Q: What does PBEsol+U give for VGaF3 (space group Pm-3m) (-2% biaxial strain in the (001) plane)?
A: The largest spin moment on one atom is 2.706 μB.

Q: What does vdW-DF-C09 give for RbMnSb (space group P4/nmm)?
A: The largest spin moment on one atom is 4.035 μB.
In the lab, it shows an ordered moment of 4.22 μB (for Mn, at 9.9 K, by neutron diffraction).

Q: What does DFT-HSE06 give for InSnCrCl6 (space group P3)?
A: The largest spin moment on one atom is 2.841 μB.

Q: What does M06-SX give for CrInTe4 (space group P2/m) (-4.5% uniaxial strain along [010])?
A: The largest spin moment on one atom is 3.306 μB.